When NiGa$_{2}$O$_{4}$ (P4$_{1}$22) is calculated with r2SCAN+U, the calculated E$_{gap}$ is 2.6 eV. When NiGa2O4 (alloy, Fd-3m) is measured, the band gap is 3.8 eV (film, spectroscopic ellipsometry). We ran r2SCAN+rVV10 on Mg$_{2}$Ga$_{2}$Se$_{3}$S$_{2}$ (P$\bar{3}$m1) and found that its calculated E$_{gap}$ is 1.2 eV. We ran r²SCAN on CuVO3F (P-1) and found that its calculated E$_{gap}$ is 1.4 eV. When HfAs$_{2}$ (Pnma) is calculated with r²SCAN, the calculated E$_{gap}$ is 0.0 eV. We ran r²SCAN on Sc$_{2}$GeO$_{5}$ (C2/c) and found that its calculated E$_{gap}$ is 5.0 eV. When ZnNiF$_{4}$ (Cmmm) is calculated with r2SCAN+U, the calculated E$_{gap}$ is 4.5 eV. When beta-B$_{2}$O$_{3}$ (Cmc2$_{1}$) is calculated with r²SCAN, the calculated E$_{gap}$ is 9.4 eV. In experiments on B2O3 (amorphous), the optical gap is 7.2 eV (UV absorption edge). We ran r²SCAN on TaRhP (Pnma) and found that its calculated E$_{gap}$ is 0.0 eV. Experimentally, TaRhP (Pnma) has a band gap of 0 eV (C37 (Co2Si type), a metal, no gap). When AuPS$_{4}$ (P$\bar{1}$) is calculated with r2SCAN+rVV10, the calculated E$_{gap}$ is 1.1 eV. We ran r²SCAN on La$_{3}$MgAlS$_{7}$ (P6$_{3}$) and found that its calculated E$_{gap}$ is 2.8 eV. When SrLaMgRuO6 (Pc, #7) is calculated with r²SCAN, the calculated E$_{gap}$ is 1.5 eV. We ran r²SCAN on junitoite (CaZn$_{2}$Si$_{2}$O$_{7}$·H$_{2}$O) and found that its calculated E$_{gap}$ is 4.3 eV. When TlNdMo$_{2}$O$_{8}$ (P4/nnc) is calculated with r²SCAN (remark: 4f levels left out), the calculated E$_{gap}$ is 3.8 eV. When Ag$_{2}$CuAsO$_{4}$ (P1) is calculated with r²SCAN, the calculated E$_{gap}$ is 0.3 eV. When CsTlF3 (Fm-3m) is calculated with r²SCAN, the calculated E$_{gap}$ is 2.6 eV. When Ge$_{5}$Se$_{6}$ (C2/m) is calculated with r²SCAN, the calculated E$_{gap}$ is 0.0 eV. When VCoP (Pnma) is calculated with r²SCAN, the calculated E$_{gap}$ is 0.0 eV. We ran r²SCAN on rhombohedral NaAsF6 (R-3) and found that its calculated E$_{gap}$ is 6.7 eV. We ran r²SCAN on Sb$_{3}$O$_{4}$Cl (P2/c) and found that its calculated E$_{gap}$ is 3.2 eV. When α-Hg$_{2}$MoO$_{4}$ is calculated with r2SCAN+rVV10, the calculated E$_{gap}$ is 1.9 eV. We ran r²SCAN on Y$_{3}$Pd$_{20}$P$_{6}$ (Fm$\bar{3}$m) and found that its calculated E$_{gap}$ is 0.0 eV. When Sr$_{7}$W$_{4}$O$_{19}$ (C2/m) is calculated with r²SCAN, the calculated E$_{gap}$ is 3.2 eV. We ran r2SCAN+U on SrFeIrO$_{6}$ (P312) and found that its calculated E$_{gap}$ is 0.6 eV. We ran r²SCAN on CaAg$_{2}$V$_{4}$O$_{12}$ (P4/nbm) and found that its calculated E$_{gap}$ is 2.0 eV. When Sr2ZrIrO6 (I4/m) is calculated with r²SCAN, the calculated E$_{gap}$ is 0.0 eV. We ran r²SCAN on Mg$_{2}$RuO$_{4}$ (P4$_{1}$22) and found that its calculated E$_{gap}$ is 0.6 eV. We ran r2SCAN+rVV10 on Ge$_{4}$Sb$_{2}$Te$_{7}$ (R$\bar{3}$m) and found that its calculated E$_{gap}$ is 0.3 eV. When Sr$_{2}$CoN$_{2}$ (I4/mmm) is calculated with r²SCAN, the calculated E$_{gap}$ is 0.7 eV. When Zn2GeTe4 (I-42m) is calculated with r2SCAN+rVV10, the calculated E$_{gap}$ is 0.7 eV. We ran r²SCAN on Sc$_{2}$InS$_{4}$ (Fd$\bar{3}$m) and found that its calculated E$_{gap}$ is 0.0 eV. We ran r²SCAN on EuAgSeF (P4/nmm) and found that its calculated E$_{gap}$ is 0.0 eV. When it is measured, the band gap is 2.11 eV (powder, diffuse reflectance spectroscopy). We ran r²SCAN on PbZrO$_{3}$ (R$\bar{3}$c) and found that its calculated E$_{gap}$ is 3.2 eV.